First-principles data

crystal & symmetry & observed & functional & atomic volume [Å³ per atom] \\
\hline
CeN & Fm-3m & volume 15.73 Å³/atom (diffraction) & r²SCAN+D4 & 16.2 \\
GaS9SbTb4 & #41 & volume 21.94 Å³/atom (293 K, diffraction) & RPBE & 23.4 \\
Cs2Ge3Se8Zn & #19 & volume 30.14 Å³/atom (293 K, diffraction) & optB86b-vdW & 29.9 \\
In2Na2S6Si & #9 & volume 24.43 Å³/atom (293 K, diffraction) & revPBE & 27.5 \\
B2 PtSc & - & volume 17.45 Å³/atom (diffraction) & PET-OMATPES (a learned potential that was trained on r²SCAN), at its own relaxed structure and not DFT's & 17.8 \\
full-Heusler Ni2HfSn & Fm-3m & volume 15.19 Å³/atom (diffraction) & DFT (r2SCAN) & 15.1 \\
praseodymium orthoaluminate (PrAlO3) & #167 & volume 10.78 Å³/atom (diffraction) & r²SCAN, at 300 K with vibrations & 10.9 \\
α-tungsten silicide & - & volume 13.48 Å³/atom (diffraction) & HSE06+D3 & 12.9 \\
Cs2HgS8Sn3 & #19 & volume 30.25 Å³/atom (293 K, diffraction) & DFT (PBEsol) & 30.4 \\
Heusler Co2GaV & - & volume 12.08 Å³/atom (diffraction) & rev-vdW-DF2 & 11.7 \\
cobalt difluoride (CoF2) & #136 & volume 11.68 Å³/atom (293 K, diffraction) & vdW-DF-cx & 11.5 \\
tetragonal potassium azide & #140 & volume 16.62 Å³/atom (diffraction) & DFT (PBE) & 17.5 \\